* tetragonal AgAlGaNaO₄ (space group I-4): LDA formation energy per atom -2.20 eV atom⁻¹
* monoclinic As₂BaO₈V (space group C2/m), (100)-oriented surface, 4.1 Å thin film: HSE06 computed bandgap 1.47 eV
* Sc4ZrN4 (space group I4/m), (100) surface, 10.7 Å film: PET-MAD-S 1.6 (machine-learned potential) γ_surf 2.03 J m⁻²
* Pt2PdIn4, (10-11) film, about 7 Å thick (on the ordered crystal's own axes): WC computed bandgap 0.00 eV
* Ba2InPbP, (010) film, about 10 Å thick (on the ordered crystal's own axes): optPBE-vdW (remark: doubtful: the gap is so narrow that the bands may be crossed or inverted) computed lowest direct band-gap energy E_dir 0.174 eV
* triclinic AsMo₂S₂ (space group P-1), neutral As-site vacancy, 30-atom supercell, referenced to the pure elements: BEEF-vdW (remark: doubtful: it includes the strain energy of another functional's geometry) ΔEf 1.64 eV
* YPt2GaGe (space group P4/nmm), (100) surface, 4.1 Å film: PBEsol computed bandgap 0.00 eV
* tetragonal AlHf₂Nb (space group P4/mmm): PBEsol D(E) averaged from about 0.4 eV below to about 0.4 eV above EF 1.003 states/eV per atom
* monoclinic AgAuO₄Sr₂ (space group C2/m), Ca on the Sr site, 1 out of 6: vdW-DF3-opt2 computed widest gap in the density of states around EF 1.528 eV, computed HOMO-LUMO gap 1.528 eV
* tetragonal Ni₃Zn (space group I4/mmm), neutral Zn-site vacancy, simulation box of 32 atoms: r²SCAN+rVV10 D(E) averaged from about 0.4 eV below to about 0.4 eV above EF 0.841 states/eV per atom, spin polarization P close to the Fermi level -55.01 %, total spin magnetic moment of the cell 10.93 Bohr magnetons, largest single-site spin moment (m_max) 0.602 Bohr magnetons
* rhombohedral AuBi₆Pd₃Sb₂ (space group R-3), Hg on the Au site, 1 out of 4: HSE06 D(E) averaged from about 0.4 eV below to about 0.4 eV above EF 0.381 states/eV per atom
* monoclinic CdGe₂O₆Sn (space group C2/c): HSE12s computed bandgap 2.13 eV
* hexagonal Mo₃Ni₂O₈ (space group P6₃mc): PBEsol largest single-site spin moment (m_max) 1.514 Bohr magnetons; vs measured: ordered moment = 1.47 μB (hexagonal, polar honeycomb M2Mo3O8 type, single crystal, for Ni, 2 K, single-crystal neutron diffraction)
* orthorhombic Ba₂BiPd₄Sn₃ (space group C222): PBEsol lattice parameter along the a axis 6.783 Å, cell length b 6.785 Å, cell length c 10.55 Å
* tetragonal K₂UO₄ (potassium monouranate) (space group I4/mmm), (001)-oriented surface, 19.8 Å thin film: PBEsol γ_surf 0.21 J m⁻²
* CaCu3Si2Ge2O12 (space group C2/m): GAM magnetic moment 0.15 μ_B/atom
* rhombohedral Ru₄Sc₃V (space group R-3m), W on the vanadium site, 1 out of 4: PBEsol substitutional energy -0.01 eV
* rhombohedral ordered BaSe₀.₅Te₀.₅ (space group R-3m): HSE06 computed lowest direct band-gap energy E_dir 2.775 eV
* chalcopyrite CuGaSe2 (space group I-42d), Hf substituting for Cu, 1 in 8: PBEsol (remark: doubtful: the moment doesn't fit the electron count, so bands are partly filled on this k-mesh) total spin magnetic moment of the cell 1.144 Bohr magnetons, largest single-site spin moment (m_max) 0.283 Bohr magnetons
* hexagonal As₂C₆PSe₃Zr₁₂ (space group P-62m): r2SCAN D(E) averaged from about 0.4 eV below to about 0.4 eV above EF 0.357 states/eV per atom, mixing enthalpy with respect to P-6m2 Zr₄C₂PSe and P-6m2 Zr₄C₂AsSe 2.094 meV per atom
* orthorhombic ordered GaP₀.₂Sb₀.₈ (space group Imm2): HSE06 computed lowest direct band-gap energy E_dir 0.719 eV
* ε-titanium(II) oxide, Rh on the Ti site (3-fold site), 1 out of 18: r²SCAN+SOC D(E) averaged from about 0.4 eV below to about 0.4 eV above EF 0.245 states/eV per atom
* LaYPS (space group R3m), (11-20) surface, 6.1 Å film: r2SCAN vacuum work function 2.87 eV
* In3AlPAs3 (space group Pm), Sn substituting for Al, 1 in 4: PET-OMat-S (machine-learned potential) substitutional energy 0.92 eV